Calculated properties

1. Mn3CrSe6 [R-3]: r2SCAN volume per atom 21.1 Å³/atom
2. UIrAl [P-62m]: r2SCAN maximum magnetic moment on an individual atom 1.93 Bohr magnetons, Js 0.00 T, abs((N_↑ − N_↓)/(N_↑ + N_↓)) at EF 0.00 %, energy by which FM order is favored over the best competing order -10 meV per magnetic atom [experiment: ordered moment 0.93 μB (for U, give or take 0.1, at a low temperature, by neutron diffraction, on a single crystal), saturation moment per atom 0.32 μB (magnetization)]
3. Sr2Ir2In [C2/c]: Eliashberg theory (on r2SCAN's linear response, with PBEsol's spin-orbit correction) γ (r2SCAN, with SOC correction if any) 12.01 mJ/(mol K²), superconducting transition temperature from anisotropic Eliashberg theory in r2SCAN, including any correction for spin-orbit coupling 0.4 K, electron-phonon coupling constant 0.43, London magnetic penetration depth of the defect-free crystal (r2SCAN plus any SOC correction) 113 nm, product λ⟨ω²⟩ of EPC constant and mean square phonon frequency in r2SCAN, with any SOC correction 57 meV², r2SCAN logarithmically averaged phonon energy ħω_log, with the spin-orbit coupling correction if any 9.5 meV
4. delafossite CuFeO2 [R-3m]: harmonic phonons in HSE06 (as a correction to r2SCAN's, with PBEsol+U's Born charges) HSE06 maximum phonon frequency ω_max 739 cm-1, one-dimensional root-mean-square displacement of oxygen at 0 K (HSE06) 0.0524 Å, HSE06-calculated mean force constant of the oxygen sublattice 217 N/m, one-dimensional root-mean-square displacement of oxygen at 298 K (HSE06) 0.075 Å, centroid of the O partial phonon DOS (HSE06) 457 cm-1